First-principles data

* Ba₂SiTeS₃ [Cc]: DFT (r2SCAN) calculated band gap 3.06 eV
* In4SbTe3 [I4/mmm], (100) surface, 9.2 Å film: DFT (LDA) calculated band gap 0.00 eV
* Ag₃AuAl₄S₂Te₆ [P1]: HSE12 calculated band gap 2.07 eV
* SnSe [P2₁/m]: HISS calculated band gap 0.69 eV [measured: SnSe (phase not stated): band gap = 0.9 eV (indirect, bulk)]
* rutile HfO₂ (001) surface [P4₂/mnm], slab thickness = 6.4 Å: HSE06@PBE calculated band gap 5.79 eV [measured: bulk HfO2 (phase not stated): band gap = 5.6 eV]
* Ge2Bi2Se5 [Cm]: DFT (r2SCAN) calculated band gap 0.47 eV
* In₂PAs (100) surface [Pmn2₁], slab thickness = 8.5 Å: HISS calculated band gap 1.99 eV
* V₈Mo (101) surface [I4/mmm], slab thickness = 8.5 Å: hybrid DFT (HSE06) calculated band gap 0.00 eV
* Hg3ZnS4, (010) film, about 8 Å thick (on the ordered crystal's own axes): HSEsol calculated band gap 1.88 eV
* VOBr₂ [Immm], sheet, 2L: HISS calculated band gap 1.55 eV
* HgMg2Te2Se [P3m1]: hybrid DFT (HSE06) calculated band gap 1.12 eV
* Ba2HgPSb [P21/m], (100) surface, 7.6 Å film: hybrid DFT (HSE06) calculated band gap 0.92 eV
* SrMg₂InSn (100) surface [I4mm], slab thickness = 4.7 Å: HISS calculated band gap 0.00 eV
* MnPdS₂ (112̄0) surface [R3̄m], slab thickness = 7.8 Å: PBEsol+DMFT calculated band gap 0.00 eV
* Sc₂In₃ (100) surface [P4/m], slab thickness = 3.5 Å: HISS calculated band gap 0.00 eV
* InAu₂Sb (110) surface [P4/mmm], slab thickness = 11.2 Å: MS-B86bl calculated band gap 0.00 eV
* Rb₂MgCdF₆ (110) surface [Fm3̄m], slab thickness = 9.0 Å: hybrid DFT (HSE06) calculated band gap 4.91 eV
* V2WSi2, (100) film, about 10 Å thick (on the ordered crystal's own axes), with Nb for the outermost V: DFT (r2SCAN) calculated band gap 0.00 eV
* MgPb₄Se₅ (100) surface [C2/m], slab thickness = 18.3 Å: hybrid DFT (HSE06) calculated band gap 1.36 eV
* CdHg2Zn2Te5 [I-4m2], (100) surface, 4.5 Å film: DFT (PBEsol) calculated band gap 1.52 eV
* SrRu₂O₆ [P6₃/mcm]: mBEEF calculated band gap 0.00 eV [measured: SrRu2O6 (P-31m): band gap = 0.4 eV (single crystal, 10 K, Ru L3 RIXS)]
* La₂TiN₂S₂ [I4/mmm]: hybrid DFT (HSE06) calculated band gap 1.30 eV
* Te₄O₄SeS₃ [Cm]: rev-vdW-DF2 (remark: doubtful: it relaxed to a cell whose proportions differ from the given one's by over 8%) calculated band gap 1.27 eV
* Pd₃AsSe (001) surface [C2/m], slab thickness = 12.8 Å: r2SCAN+rVV10 calculated band gap 0.00 eV
* Fe₄Sn₃Ge [P4/mmm]: BEEF-vdW calculated band gap 0.00 eV
* WRu2Ga [P4/mmm], (110) surface, 4.2 Å film: hybrid DFT (HSE06) calculated band gap 0.00 eV
* Ca3La4 [I4/mmm], (101) surface, 7.4 Å film: hybrid DFT (HSE06) calculated band gap 0.00 eV
* Mg₅Au₆Ga [Immm]: MVS calculated band gap 0.00 eV
* Nb₂Sn₃S₁₀ [C2/m]: HSE06+D3(BJ) calculated band gap 0.45 eV
* Hf₂Ti₂BiSb (100) surface [I4mm], slab thickness = 5.9 Å: hybrid DFT (HSE06) calculated band gap 0.00 eV
* Ca₃NiAl₃Si₂ (101̄0) surface [P6̄2m], slab thickness = 11.8 Å: PBEsol+DMFT calculated band gap 0.00 eV
* Y₂SnC (112̄0) surface [R3̄m], slab thickness = 7.2 Å: hybrid DFT (HSE06) calculated band gap 0.00 eV